Computed values

Formula	Symmetry	System	measured	Method	Remark	Result
(111)-oriented nickel monoaluminide surface	Pm-3m	16.5 Å thick slab with Ni- and Al-terminated faces, cleaved between planes 0.83 Å apart, relaxed in a (1×1) surface cell	-	DFT-r2SCAN	-	work function Φ (on the side cut with Ni outermost) 4.47 eV; work function Φ (on the side cut with Al outermost) 4.36 eV
Cu(100) surface at 1/4 monolayer iodine coverage	-	-	-	DFT-PBEsol	the added element's arrangement is assumed	work function Φ 4.35 eV
Ir	Fm-3m	(7 -1 1) surface, unreconstructed, vicinal to (100)	-	r2SCAN+rVV10 on rescaled PBEsol geometries	not checked against measurements	work function Φ 5.55 eV
(11-21)-oriented tantalum disilicide surface	P6<sub>4</sub>22	outer planes as cut: Si/TaSi/TaSi2/TaSi at depths of 0.0/0.1/0.4/0.8 Å	TaSi2 (P6222): work function 4.71 eV (298 K)	r2SCAN+rVV10//rev-vdW-DF2	not checked against measurements	work function Φ 4.46 eV
ZrAl3	I4/mmm	(103) surface, outer planes as cut: Al/Al/Al/Al at depths of 0.0/0.4/0.8/1.2 Å, number 2 by rising energy of 2 such terminations, which differ deeper down, axes: 4.0 × 4.0 × 17.3 Å	ZrAl3 (phase not stated): work function 3.31 eV (1400 K, approximate)	rev-vdW-DF2	not checked against measurements	work function Φ 4.25 eV
PtSi	Pnma	(101) surface, outer planes as cut: Si/Si/Si/Si at depths of 0.0/0.7/1.5/2.2 Å, axes: 5.7 × 3.6 × 6.0 Å	PtSi (Pnma): work function 5.4 eV (300 K)	rev-vdW-DF2	not checked against measurements	work function Φ 5.00 eV
ZrSi2	Cmcm	(021) surface, outer planes as cut: Si/Si/Zr/Zr at depths of 0.0/0.4/1.0/1.3 Å, axes: 3.7 × 14.8 × 3.7 Å	ZrSi2 (Cmcm): work function 3.95 eV	RPBE//rev-vdW-DF2	not checked against measurements	work function Φ 4.65 eV
Au(111) under 3% of biaxial compression	-	-	-	RPBE	-	work function Φ 5.06 eV
(101)-oriented titanium monosilicide surface	Pnma	outer planes as cut: TiSi/Si/Si/Si at depths of 0.0/0.4/1.2/1.5 Å, axes: 6.5 × 3.6 × 5.0 Å	-	r2SCAN+rVV10//rev-vdW-DF2	not checked against measurements	work function Φ 4.42 eV
ruthenium monoaluminide	Pm-3m	(4 4 -1) surface plane, unreconstructed, vicinal to (110), second most stable step-edge termination (PBEsol, mid-range chemical potentials), lowest-coordinated atom 7-fold Ru, deficit of 0.5 Al atoms per period relative to bulk plus terraces	-	r2SCAN+rVV10 on rescaled PBEsol geometries	not checked against measurements; run without spin, though a magnetic state lies lower	work function Φ 4.84 eV
(01-18)-oriented cobalt metal surface	P6<sub>3</sub>/mmc	miscut from (0001), without reconstruction	Co (phase not stated): work function 5 eV (typical literature value)	LDA on rescaled PBEsol geometries	not checked against measurements	work function Φ 5.07 eV
(001)-oriented dinickel silicide surface	Pnma	outer planes as cut: Ni/Ni/Si/Ni at depths of 0.0/0.9/1.2/1.9 Å, axes: 5.0 × 3.7 × 7.0 Å	Ni2Si (Pnma): work function 4.94 eV	r2SCAN+rVV10//rev-vdW-DF2	not checked against measurements	work function Φ 4.37 eV
(10-12)-oriented niobium disilicide surface	P6<sub>4</sub>22	outer planes as cut: NbSi/Nb/NbSi/Si at depths of 0.0/0.5/0.9/1.3 Å	NbSi2 (P6222): work function 4.19 eV (298 K)	RPBE//rev-vdW-DF2	not checked against measurements	work function Φ 3.62 eV
(100)-oriented niobium trialuminide surface	I4/mmm	axes: 3.8 × 3.8 × 8.6 Å	-	RPBE//rev-vdW-DF2	not checked against measurements	work function Φ 4.25 eV
W(110), with half a layer of O in threefold hollows (2×1)	-	-	-	RPBE	-	work function Φ 5.00 eV
Ag(111)	-	-	-	r2SCAN+rVV10	-	work function Φ 4.53 eV
(100)-oriented rhodium aluminide surface	Pm-3m	outer planes as cut: Rh/Al/Rh/Al at depths of 0.0/1.5/3.0/4.5 Å	-	optB88-vdW//rev-vdW-DF2	not checked against measurements	work function Φ 4.73 eV
CoSi2	-	(110) surface, fluorite structure, unreconstructed, terrace ending in a whole Si-Co-Si layer, vicinal to (111), second lowest-energy edge termination in PBEsol at midway chemical potentials, whose least coordinated atom is Si with 3 neighbours, with 1 more Si atom per period than the crystal and its terraces would have	-	DFT-PBEsol	not checked against measurements	work function Φ 4.94 eV
(320)-oriented molybdenum surface	Im-3m	miscut from (110), without reconstruction	Mo (Im-3m): work function 4.6 eV (approximate value)	LDA on rescaled PBEsol geometries	not checked against measurements	work function Φ 4.59 eV
(103)-oriented moly disilicide surface	I4/mmm	axes: 3.2 × 3.2 × 7.9 Å	MoSi2 (I4/mmm): work function 4.73 eV	rev-vdW-DF2	not checked against measurements	work function Φ 4.77 eV
VAl3	I4/mmm	(103) surface, outer planes as cut: Al/V/Al/Al at depths of 0.0/0.6/1.1/1.7 Å, axes: 3.8 × 3.8 × 8.3 Å	-	rev-vdW-DF2	not checked against measurements	work function Φ 4.52 eV
bare NiSi(010), in the setting Pnma, whose b is the shortest axis	-	in the lower form that is left once adsorbed TaF5 is removed	-	r2SCAN+rVV10	the thin slab distorts	work function Φ 4.69 eV
(221)-oriented platinum dialuminide surface	Fm-3m	outer planes as cut: Pt/Al2/Pt/Al2 at depths of 0.0/0.5/1.0/1.5 Å	-	optB88-vdW//rev-vdW-DF2	not checked against measurements	work function Φ 4.55 eV
Rh (110)	-	-	-	r2SCAN+rVV10	the slab's magnetism may be an artefact	work function Φ 4.71 eV
(110)-oriented platinum surface	Fm-3m	15.3 Å slab model cut between planes separated by 1.39 Å, atomic positions optimized in a (1×1) cell	work function 5.4 eV ((110) face)	DFT-r2SCAN	a lower, probably false magnetic state was set aside	work function Φ 5.34 eV
(111)-oriented scandium monosilicide surface	Cmcm	outer planes as cut: Si/Si/Sc/Sc at depths of 0.0/1.7/1.9/2.5 Å, axes: 4.0 × 9.9 × 3.7 Å	-	optB88-vdW//rev-vdW-DF2	not checked against measurements	work function Φ 5.14 eV
(102)-oriented Rh<sub>2</sub>Si surface	Pnma	outer planes as cut: Rh/Rh/Rh/Rh at depths of 0.0/0.2/0.3/0.5 Å, axes: 5.5 × 3.9 × 7.4 Å	-	rev-vdW-DF2	not checked against measurements	work function Φ 5.02 eV
Ta(110) under 3% of biaxial tension	-	-	-	RPBE	-	work function Φ 4.53 eV
(10-11)-oriented elemental ruthenium surface	P6<sub>3</sub>/mmc	no reconstruction, short-d<sub>12</sub> terrace termination	Ru (hcp, P63/mmc): work function 4.7 eV	LDA on rescaled PBEsol geometries	not checked against measurements	work function Φ 5.30 eV
TiN	Fm-3m	(5 -1 1) surface, unreconstructed, vicinal to (100), second lowest-energy edge termination in PBEsol at midway chemical potentials, whose least coordinated atom is Ti with 3 neighbours, with 0.5 fewer N atoms per period than the crystal and its terraces would have	-	DFT-PBEsol	not checked against measurements	work function Φ 3.28 eV
(11-20)-oriented Ni<sub>2</sub>Al<sub>3</sub> surface	P-3m1	axes: 4.0 × 4.0 × 4.9 Å	-	RPBE//rev-vdW-DF2	not checked against measurements	work function Φ 4.60 eV
Pb	Fm-3m	(9 -1 1) surface, unreconstructed, vicinal to (100)	-	r2SCAN+rVV10 on rescaled PBEsol geometries	not checked against measurements	work function Φ 3.88 eV